[PET-MAD-S 1.6 (machine-learned potential)] Br₆CsInSr [P312]: bulk modulus K = 14 GPa
[r2SCAN+rVV10] palladium(II) selenite [P2₁/m], biaxially strained by -1.6% in the (001) plane: a-axis lattice constant = 3.811 angstrom, length of lattice vector b = 6.264 angstrom, lattice parameter c = 6.281 angstrom, density = 5.223 g/cm³, mean nearest-neighbor separation = 1.781 angstrom, shortest Pd–X distance (X in the first shell) = 2.009 angstrom; vs measured: PdSeO3 (P21/m): a = 3.888, b = 6.417, c = 6.105 Å (single crystal, 193 K, single-crystal X-ray diffraction, on the paper's own axes)